formula & symmetry & system & functional & remark & result & experiment \\
\hline
BST50 & No. 107 & - & DFT-PBEsol & doubtful: the cell's symmetry or starting geometry may have kept it from a lower structure & electron effective mass m* 0.61 mₑ & - \\
Y$_{3}$GeF$_{5}$ & No. 189 & - & PET-MAD-S 1.6 (machine-learned potential) & - & elastic constant C$_{44}$ 11.45 GPa & - \\
NaSr$_{2}$CBr & No. 99 & - & DFT-PBE & - & mean atomic volume 30.9 Å^3/atom & - \\
cubic perovskite cesium lead fluoride & - & - & DFT-PBEsol & - & mean atomic volume 22.2 Å^3/atom & volume 22.12 Å³/atom (diffraction) \\
Cu$_{2}$InGaO$_{4}$ & No. 164 & - & MACE-MPA-0 (machine-learned potential) & - & Voigt–Reuss–Hill shear modulus 43.82 GPa; E$_{Hill}$ 118.1 GPa; elastic constant C$_{11}$ 176.9 GPa; elastic constant C$_{12}$ 83.61 GPa; elastic constant C$_{13}$ 87.23 GPa; elastic constant C$_{33}$ 336.9 GPa & - \\
TlIn & No. 123 & - & DFT-PBE & - & mean atomic volume 29.0 Å^3/atom & - \\
Co$_{8}$GeP$_{5}$ & No. 63 & - & DFT-PBE & - & maximum spin magnetic moment on a single atom 0.040 μ_B & - \\
HfZr$_{2}$Ni$_{3}$ & No. 38 & [100] axis strained uniaxially by +1.2% & DFT-PBE & - & a-axis length 12.36 Å; unit-cell parameter b 3.263 Å; unit-cell edge length c 9.907 Å; mass density 8.928 g/cm3; average nearest-neighbor distance ⟨d$_{NN}$⟩ 2.661 Å; shortest Zr–neighbor distance in the first coordination shell 2.678 Å & - \\
RuCoCuAl$_{3}$ & No. 38 & [100] axis strained uniaxially by -1.2% & DFT-PBE & - & maximum distance from Cu to its first-shell neighbors 2.970 Å; average transverse strain 0.439 % & - \\
SnGe$_{3}$ & No. 156 & [0001] axis strained uniaxially by -2.4% & DFT-PBEsol & - & a-axis length 4.189 Å; unit-cell edge length c 13.34 Å; mass density 5.516 g/cm3; average nearest-neighbor distance ⟨d$_{NN}$⟩ 2.506 Å; shortest Ge–neighbor distance in the first coordination shell 2.436 Å; maximum distance from Ge to its first-shell neighbors 2.626 Å & - \\
MoTe2 & Pa-3 & - & DFT (r2SCAN) & - & magnetic moment per atom 0.68 μB per atom & - \\
GeSi$_{7}$ & No. 38 & - & DFT-PBEsol & - & maximum distance from Si to its first-shell neighbors 2.396 Å & - \\
LiPt$_{7}$ & No. 225 & - & DFT-PBEsol & - & mass density 19.60 g/cm3; average nearest-neighbor distance ⟨d$_{NN}$⟩ 2.739 Å; a-axis length 7.748 Å; average Pt-site bond length (12 nearest neighbors) 2.739 Å & a = 7.725 Å (diffraction) \\
RhPtCuAl$_{3}$ & No. 47 & - & PET-OMAD-S (machine-learned potential) & - & mean atomic volume 15.9 Å^3/atom & - \\
hafnium oxide & No. 137 & - & revPBE & - & computed E$_{g}$^dir 4.787 eV & HfO2 (monoclinic, P21/c): smallest direct gap 5.61 eV (powder, 300 K, diffuse reflectance) \\
Ga4Se3S & P3m1 & - & PBEsol+D3 & - & mean atomic volume 23.1 Å^3/atom & - \\
In$_{3}$Ga$_{2}$AlAs$_{6}$ & No. 21 & - & DFT-PBEsol & - & mean atomic volume 25.3 Å^3/atom & - \\
Al4P3As & Amm2 & +2.4% uniaxial strain along [010] & DFT (r2SCAN) & - & lowest zone-center optical phonon frequency (negative if imaginary) 96.11 cm-1; ε$_{∞}$ (isotropic average) 7.572; direction-averaged n(0) 2.752 & - \\
Li6Mn5O10 & P1 & - & PBE+U & - & mean atomic volume 10.3 Å^3/atom & - \\
Fe3TlTe3 & P63/m & - & hybrid DFT (HSE06) & - & computed E$_{g}$ 0.00 eV & - \\
β-tin-type InSb & I-4m2 & +1.6% biaxial strain in the (001) plane & DFT (r2SCAN) & - & DOS near E$_{F}$ (about ±0.2 eV) 0.402 states/eV per atom; mean magnitude of the group velocity on the Fermi surface 12.26 10⁵ m/s; avg. in-plane stress (+ = tension) 1.904 GPa & - \\
Y2GeSnO7 & Cm & -2.25% biaxial strain in the (010) plane & PET-OMat-S (machine-learned potential) & - & mean atomic volume 15.0 Å^3/atom & - \\
CoNi$_{2}$Al$_{3}$ & No. 123 & (001) biaxial strain, ε = -1% & DFT (LDA) & - & mean atomic volume 11.2 Å^3/atom & - \\
Na$_{6}$BiAs & No. 123 & - & MACE-MPA-0 (machine-learned potential) & - & elastic constant C$_{44}$ 21.50 GPa; ν$_{H}$ 0.302; longitudinal wave velocity of the polycrystalline aggregate 3.137 km/s; transverse acoustic velocity v$_{T}$ in polycrystalline form 1.671 km/s; Debye temperature from elastic constants 188.7 K & - \\